Within DFT (LDA), monoclinic VTiO4 in P2_1/c (under uniaxial strain of -2.4% in the [100] direction, other dimensions fixed) is found to have a density of states N(E) averaged over approximately EF ± 0.4 eV of 0.439 states/eV per atom, a spin polarisation near the Fermi level of 74.64 % and a largest local magnetic moment (spin contribution) of 0.859 μ_B.
CuGaAsCl in R3m was studied in PBE+D3(BJ), where its formation enthalpy equals -0.1 eV/atom.
orthorhombic PbHfSrBaO6 in Pmm2 was studied in DFT-PBE, where its cell volume per atom equals 15 Å³/atom.
Within DFT (LDA), HfO2 in P3121 is found to have a cell volume per atom of 24 Å³/atom. In the lab, HfO2 (P21/c) shows a volume of 11.53 Å³/atom (diffraction).